{"compound": "Cs2NbSBr5", "space_group": "I4mm, no. 107", "method": "CAM-B3LYP", "calculated largest energy gap near the Fermi level [eV]": 5.337, "calculated energy separation between the highest filled and lowest empty states [eV]": 5.337}
{"compound": "GeO2", "space_group": "I-4, no. 82", "system": "point defect Sb_{Ge}, site fraction 1/12", "method": "DD-r2SCANH", "remark": "doubtful", "calculated largest energy gap near the Fermi level [eV]": 4.427, "experiment": "undoped GeO2 (rutile, P42/mnm): band gap = 4.68 eV"}
{"compound": "Ra2CuInO4", "space_group": "P4/mmm, no. 123", "system": "point defect Ti_{In}, site fraction 1/4", "method": "HSE06", "calculated largest energy gap near the Fermi level [eV]": 3.027, "calculated energy separation between the highest filled and lowest empty states [eV]": 0.000}
{"compound": "AgInSnTe4", "space_group": "I-4, no. 82", "system": "point defect Pb_{Sn}, site fraction 1/5", "method": "B3PW91", "calculated largest energy gap near the Fermi level [eV]": 1.353, "calculated energy separation between the highest filled and lowest empty states [eV]": 1.353}
{"compound": "antifluorite Mg2Ge", "space_group": "Fm-3m, no. 225", "method": "HSE06", "calculated largest energy gap near the Fermi level [eV]": 0.529, "calculated energy separation between the highest filled and lowest empty states [eV]": 0.529, "experiment": "band gap = 0.55 eV (cubic)"}
{"compound": "BaLaAgS3", "space_group": "Cmcm", "system": "Sb substituting for S (5-fold site), 1 in 18", "method": "HSE06", "remark": "doubtful", "calculated largest energy gap near the Fermi level [eV]": 1.138}
{"compound": "InGa7P8", "space_group": "R3m", "system": "Si substituting for Ga (site 3 of 7), 1 in 21", "method": "HSE06", "calculated largest energy gap near the Fermi level [eV]": 1.560, "calculated energy separation between the highest filled and lowest empty states [eV]": 0.000}
{"compound": "Rb4CuSi2O7", "space_group": "P-1, no. 2", "system": "point defect V_{O} (q = 0) (site 3 of 4), cell size N_atoms = 28", "method": "optPBE-vdW", "remark": "doubtful", "calculated largest energy gap near the Fermi level [eV]": 1.409}
{"compound": "kesterite-type Cu2ZnSnSe4", "system": "point defect Y_{Sn}, site fraction 1/4", "method": "HSE06", "remark": "doubtful", "calculated largest energy gap near the Fermi level [eV]": 0.989, "experiment": "undoped Cu2ZnSnSe4 (I-4): band gap = 1.0 eV (direct)"}
{"compound": "Cs2Rb2HgBi2", "space_group": "R-3m, no. 166", "method": "DD-PBE0", "calculated largest energy gap near the Fermi level [eV]": 1.170, "calculated energy separation between the highest filled and lowest empty states [eV]": 1.170}
{"compound": "ScIn3S6", "space_group": "P21/m, no. 11", "method": "PBEsol", "calculated largest energy gap near the Fermi level [eV]": 1.187, "calculated energy separation between the highest filled and lowest empty states [eV]": 1.187}
{"compound": "cubic Sc2O3", "space_group": "Ia-3, no. 206", "system": "point defect Gd_{Sc} (site 1 of 2), site fraction 1/16", "method": "PBEsol+SOC", "calculated largest energy gap near the Fermi level [eV]": 3.469, "calculated energy separation between the highest filled and lowest empty states [eV]": 3.469, "experiment": "undoped Sc2O3 (cubic, Ia-3): band gap = 6.0 eV"}
{"compound": "dolomite-type SrMgC2O6", "method": "r²SCAN", "calculated largest energy gap near the Fermi level [eV]": 5.733, "calculated energy separation between the highest filled and lowest empty states [eV]": 5.733}
{"compound": "MgZn5S5Se", "space_group": "P3m1", "method": "PBEsol", "calculated largest energy gap near the Fermi level [eV]": 1.574, "calculated energy separation between the highest filled and lowest empty states [eV]": 1.574}
{"compound": "CdMnBr4", "space_group": "R-3m, no. 166", "system": "point defect V_{Br} (q = 0) (next to 3 Cd), cell size N_atoms = 24", "method": "rev-vdW-DF2", "remark": "doubtful: the moment doesn't fit the electron count, so bands are partly filled on this k-mesh", "calculated largest energy gap near the Fermi level [eV]": 0.592, "calculated energy separation between the highest filled and lowest empty states [eV]": 0.000}
{"compound": "TlSe-type InGaTe2", "space_group": "I4/mcm", "method": "HSE06", "calculated largest energy gap near the Fermi level [eV]": 0.232, "calculated energy separation between the highest filled and lowest empty states [eV]": 0.232}
{"compound": "Cd4Zn2SeTe5", "space_group": "P1, no. 1", "method": "DD-r2SCANH", "calculated largest energy gap near the Fermi level [eV]": 1.615, "calculated energy separation between the highest filled and lowest empty states [eV]": 1.615}
{"compound": "In5GaSb6", "space_group": "P2, no. 3", "method": "HSE06", "calculated largest energy gap near the Fermi level [eV]": 0.288, "calculated energy separation between the highest filled and lowest empty states [eV]": 0.288}
{"compound": "Ag3PS4", "space_group": "Pmn21, no. 31", "method": "DD-r2SCANH", "calculated largest energy gap near the Fermi level [eV]": 2.530, "calculated energy separation between the highest filled and lowest empty states [eV]": 2.530, "experiment": "band gap = 2.43 eV (powder, diffuse reflectance)"}
{"compound": "spinel Mg2SiO4", "method": "HSE06", "calculated largest energy gap near the Fermi level [eV]": 6.985, "calculated energy separation between the highest filled and lowest empty states [eV]": 6.985, "experiment": "Mg2SiO4 (forsterite, olivine, Pnma): band gap = 8.8 eV (approximate)"}
{"compound": "LaCO", "space_group": "C2/m, no. 12", "system": "point defect B_{C}, site fraction 1/8", "method": "HSE06@PBE", "calculated largest energy gap near the Fermi level [eV]": 1.884, "calculated energy separation between the highest filled and lowest empty states [eV]": 1.630, "net magnetic moment of the simulation cell (spin only) [μ_B]": 1, "maximum atom-resolved spin moment [μ_B]": 0.127}
{"compound": "CdZn3S2Se2", "space_group": "Amm2", "system": "As substituting for S (next to 2 Cd and 2 Zn), 12.5% As", "method": "DD-r2SCANH", "remark": "doubtful: the run may have ended in a false, metastable or unconverged electronic or spin state", "calculated largest energy gap near the Fermi level [eV]": 1.690, "net magnetic moment of the simulation cell (spin only) [μ_B]": 0.000, "maximum atom-resolved spin moment [μ_B]": 0.000}
{"compound": "Cd3Zn3STe5", "space_group": "P1, no. 1", "system": "point defect Ga_{Zn} (site 1 of 3), site fraction 1/6", "method": "HSE06", "calculated largest energy gap near the Fermi level [eV]": 1.189, "calculated energy separation between the highest filled and lowest empty states [eV]": 0.000}
{"compound": "InAl5PAs5", "space_group": "P3m1", "method": "HSE06", "calculated largest energy gap near the Fermi level [eV]": 1.726, "calculated energy separation between the highest filled and lowest empty states [eV]": 1.726}
{"compound": "LiRuBi2O6", "space_group": "P21/c", "system": "neutral Bi-on-Li antisite, 40-atom cell", "method": "HISS", "remark": "not the ground state", "calculated largest energy gap near the Fermi level [eV]": 1.411, "calculated energy separation between the highest filled and lowest empty states [eV]": 1.411, "net magnetic moment of the simulation cell (spin only) [μ_B]": 10, "maximum atom-resolved spin moment [μ_B]": 1.869}
{"compound": "CdCN2", "space_group": "R-3m", "system": "V substituting for Cd, 25% V", "method": "PBEsol+U", "calculated largest energy gap near the Fermi level [eV]": 1.386, "calculated energy separation between the highest filled and lowest empty states [eV]": 1.386}
{"compound": "CdHgTe2", "space_group": "P21/c", "system": "neutral Hg-on-Cd antisite, 32-atom cell", "method": "GW (G₀W₀@r2SCAN)", "calculated largest energy gap near the Fermi level [eV]": 1.281, "calculated energy separation between the highest filled and lowest empty states [eV]": 1.281}
{"compound": "pyrite-type SiN2", "method": "LDA", "calculated largest energy gap near the Fermi level [eV]": 5.176, "calculated energy separation between the highest filled and lowest empty states [eV]": 5.176}
{"compound": "Ag2GaBO4", "space_group": "I-4, no. 82", "method": "LDA", "calculated largest energy gap near the Fermi level [eV]": 0.352, "calculated energy separation between the highest filled and lowest empty states [eV]": 0.352}
{"compound": "Ba2PdSe", "space_group": "R-3m, no. 166", "system": "point defect V_{Pd} (q = 0), cell size N_atoms = 28", "method": "mBEEF", "remark": "doubtful: the moment doesn't fit the electron count, so bands are partly filled on this k-mesh", "calculated largest energy gap near the Fermi level [eV]": 0.609, "calculated energy separation between the highest filled and lowest empty states [eV]": 0.000}
{"compound": "Mg3Pb4S3Se4", "space_group": "Cm", "system": "Sb substituting for Se (site 4 of 4), 1 in 12", "method": "HSE06", "calculated largest energy gap near the Fermi level [eV]": 0.497, "calculated energy separation between the highest filled and lowest empty states [eV]": 0.000}
{"compound": "polar orthorhombic ZrO2", "system": "point defect Y_{Zr}, site fraction 1/8", "method": "HSE06", "calculated largest energy gap near the Fermi level [eV]": 3.954, "calculated energy separation between the highest filled and lowest empty states [eV]": 1.251, "net magnetic moment of the simulation cell (spin only) [μ_B]": 1, "maximum atom-resolved spin moment [μ_B]": 0.467, "experiment": "undoped ZrO2 (phase not stated): band gap = 5.8 eV"}